{"compound": "Au3Ag3Li", "space_group": "Cmmm", "system": "(010) face", "method": "the study of adsorption in HSE06 (starting from r2SCAN's structures)", "remark": "on one of two sides that nearly tie", "adsorption energy of COOH by HSE06 [eV]": 0.21, "adsorption energy of COOH less that of HCOO by HSE06 [eV]": 0.925}
{"compound": "L11 CuPt", "space_group": "R-3m", "system": "(0001) face", "method": "RPBE", "adsorption energy of O by RPBE [eV]": 0.77}
{"compound": "HoAu3", "space_group": "Pmmn", "method": "r²SCAN", "density [g/cm³]": 16.10, "energy above competing phases [meV/atom]": -23, "states at Fermi level [per eV per atom]": 0.32}
{"compound": "MnP-type IrSi", "space_group": "Pnma", "system": "(011) surface", "method": "r2SCAN+rVV10", "work function [eV]": 4.9, "lab value": "IrSi (Pnma): work function 5.08 eV (photoemission in UHV)"}